Calculated properties

1. MgSiP2 (magnesium silicon diphosphide) (space group P3m1): GGA-PBE near-Fermi-level density of states (DOS, window half-width ≈ 0.2 eV) 0.158 states/eV per atom, average vF 2.466 10⁵ m/s
2. cubic dirubidium sulfide: GW (G0W0@LDA) calculated band gap 3.48 eV
3. ordered Ge0.25Si0.75O2 (space group C2/m), -1% biaxial strain in the (100) plane: GGA-PBEsol a-axis lattice constant 8.572 Å, b lattice parameter 5.419 Å, cell length c 4.213 Å, ρ 4.835 g/cm^3, mean nearest-neighbor separation 1.770 Å, shortest center-to-vertex distance in the Ge coordination polyhedron 1.850 Å
4. MnFeP2S6, nanosheet: GGA-PBEsol ionization energy 5.23 eV
5. ordered Hf0.5Ti0.5N (space group Pmmn), -1% biaxial strain in the (001) plane: GGA-PBE cell volume per atom 10.6 Å^3/atom
6. PdAuGe2 (space group Pmn21): GGA-PBE formation energy from the elements -0.18 eV per atom
7. Li3N (space group P6/mmm), -1% biaxial strain in the (0001) plane: r²SCAN calculated band gap 1.50 eV [experimental value: unstrained Li3N (P6/mmm): band gap = 2.2 eV (300 K)]
8. Cu2CdSnO4 (space group P-3m1): MACE-MPA-0 (machine-learned potential) cell volume per atom 15.0 Å^3/atom
9. CaPbHfTiO6 (space group P-421m): PBEsol+U cell volume per atom 12.5 Å^3/atom
10. rock-salt lithium chloride: GGA-PBE cell volume per atom 17.1 Å^3/atom [experimental value: volume = 17.00 Å³/atom (diffraction)]
11. YIn2N3 (space group P-3m1): PET-OMAD-S (machine-learned potential) lowest zone-center optical phonon frequency (negative if imaginary) 98.18 cm-1
12. Ca2GaSb (space group Amm2): LAK near-Fermi-level density of states (DOS, window half-width ≈ 0.2 eV) 0.522 states/eV per atom, average vF 3.610 10⁵ m/s